PBEsol gives Ni3PdTi2HfP4 (Pm) (-1% biaxial strain in the (001) plane) an average volume per atom of 13.7 Å^3/atom.
r²SCAN predicts that Pb2ZrSnO6 (Pm) (-0.75% biaxial strain in the (001) plane) has a longest O bond length in the first coordination shell of 2.241 Å and an out-of-plane strain normal to (001) of 0.682 %.
In experiments on unstrained Fe0.6Ni0.4 (alloy, Fm-3m), the saturation moment per atom is 1.82 μB. LDA gives Ni2Fe3 (P4/mmm) (+1.6% uniaxial strain along [100]) a magnetic moment per atom of 1.74 Bohr magnetons per atom.
HSE06 gives La3Ru2Ge3 (C2/m) (-2% biaxial strain in the (010) plane) an average volume per atom of 22.9 Å^3/atom.
PBEsol gives Pd2PtFeMn2 (P4mm) (remark: not the ground state) a D(E) averaged from about 0.2 eV below to about 0.2 eV above EF of 0.615 states/eV per atom, a spin polarization near EF of -45.41 %, a largest local spin magnetic moment μ_spin of 3.753 μB, a K_MCA (> 0 for an easy axis) of 5.559 MJ/m³ and an orbital moment m_orb of the most strongly magnetic element of 0.015 μB.
Measurements on VBiO4 (Pbcn) find a volume of 13.51 Å³/atom (diffraction). SCAN gives tetragonal scheelite VBiO4 an average volume per atom of 12.7 Å^3/atom.
MACE-MPA-0 (machine-learned potential) predicts that chalcopyrite SnCdAs2 (I-42d) (+2% uniaxial strain along [100]) has an average volume per atom of 29.5 Å^3/atom.
MACE-MPA-0 (machine-learned potential) predicts that ordered InP0.25As0.25Sb0.5 (Aem2) (at 1 GPa) has an average volume per atom of 31.1 Å^3/atom.
SevenNet-l3i5 (machine-learned potential) predicts that Pb2CdSnSe4 (R-3m) has a bulk modulus of 52 GPa.
PBEsol gives ordered Nb0.75Ta0.25Ru (P4/mmm) a D(E) averaged from about 0.2 eV below to about 0.2 eV above EF of 0.894 states/eV per atom, a shear modulus (VRH average) of 80.17 GPa, a polycrystalline Young's modulus (Hill) of 217.2 GPa, an elastic modulus C11 of 412.7 GPa, an elastic modulus C12 of 151.8 GPa and an elastic modulus C13 of 187.1 GPa.
Experiment gives GaS (P63/mmc) a volume of 21.57 Å³/atom (diffraction). HSE06+D3 predicts that GaS (R-3m) has an average volume per atom of 22.1 Å^3/atom.
HSE06 predicts that ordered Cs0.5K0.5IO3 (Pm) (+1.5% biaxial strain in the (001) plane, other dimensions held) has a calculated band gap Eg of 4.38 eV.
r²SCAN gives L12 Pt3Co (-1.5% uniaxial strain along [110]) a density of 18.53 g/cm^3, an average distance from each atom to its closest neighbor of 2.697 Å, a minimum first-shell coordination distance d_min of Co of 2.697 Å, a longest Co bond length in the first coordination shell of 2.745 Å and an average transverse strain of 0.705 %.
rSCAN predicts that Sn6Ge5Si (P3m1) (remark: doubtful: it includes the strain energy of another functional's geometry) has a formation energy per atom of 0.13 eV/atom.
PET-MAD-S 1.6 (machine-learned potential) gives Sn2ZnBeAs4 (I-4) a bulk modulus of 61 GPa.
r²SCAN predicts that TaRh6Au2 (Immm) has a D(E) averaged from about 0.2 eV below to about 0.2 eV above EF of 1.044 states/eV per atom.
r²SCAN gives Ag6Au (R-3m) (at 10 GPa) an a-axis lattice constant of 4.510 Å, a lattice constant c of 19.31 Å, a density of 12.36 g/cm^3, an average distance from each atom to its closest neighbor of 2.750 Å, a minimum first-shell coordination distance d_min of Ag of 2.748 Å and a longest Ag bond length in the first coordination shell of 2.773 Å.
r²SCAN gives YAgTeSe (P2/m) a formation energy per atom of -1.24 eV/atom.
LDA predicts that Fe3C2 (Cmcm) has a magnetic moment per atom of 0.74 Bohr magnetons per atom.
optB86b-vdW predicts that FePdOTe (Pmmn) (spins parallel) has a magnetic moment per atom of 0.77 Bohr magnetons per atom.
r²SCAN predicts that In4Au3CuLa2 (P-4m2) has an average volume per atom of 23.6 Å^3/atom.
Measurements on Al2SiO5 (P-1) find a = 7.12, b = 7.848, c = 5.574 Å (single crystal, single-crystal X-ray diffraction, on the paper's own axes) and a density of 3.6 g/cm³ (kyanite, specific gravity). HSE06 predicts that kyanite (Al2SiO5) (P-1) has an a-axis lattice constant of 5.572 Å, a cell parameter along the b axis of 7.126 Å, a lattice constant c of 7.851 Å, a density of 3.667 g/cm^3, an average distance from each atom to its closest neighbor of 1.715 Å and a minimum first-shell coordination distance d_min of Al of 1.817 Å.
PBEsol+DMFT gives Ni2CoAu5 (I4/mmm) a calculated band gap Eg of 0.00 eV.
BEEF-vdW predicts that TiSrP2O8 (P-3m1) has an average electron effective mass of 1.26 m_e.
LDA (VWN) predicts that Cu6SiGe (Pmm2) (-3% uniaxial strain along [100]) has a D(E) averaged from about 0.2 eV below to about 0.2 eV above EF of 0.274 states/eV per atom.
SevenNet-l3i5 (machine-learned potential) gives Pt3Se2 (R32) a formation energy per atom of -0.03 eV/atom.
r²SCAN predicts that V6Cu3Ag (Amm2) (-2% biaxial strain in the (100) plane) has an average volume per atom of 12.8 Å^3/atom.
As measured, unstrained In2O3 (Ia-3) has an electron mass of 0.3 m_e (density-of-states). r²SCAN gives In2O3 (C2/m) (+3% biaxial strain in the (001) plane) an average electron effective mass of 0.17 m_e.
LDA predicts that PdTi2S6 (P-1) (remark: doubtful: the gap is so narrow that the bands may be inverted) has an average electron effective mass of 0.30 m_e.
TM gives Ag5ZrMg4 (P4/mmm) a spectral reflectance at 589 nm of 64.99 %, an optical constant n at 589 nm of 2.086, a k (589 nm) of 3.783, an optical constant n at 193 nm of 0.809 and a k (193 nm) of 1.380.
evGW0@r2SCAN predicts that ZrCa2O4 (I4/mmm) has a calculated direct band gap of 5.643 eV.
HSE06 gives AuKS2O8 (P-1) a formation energy per atom of -1.31 eV/atom.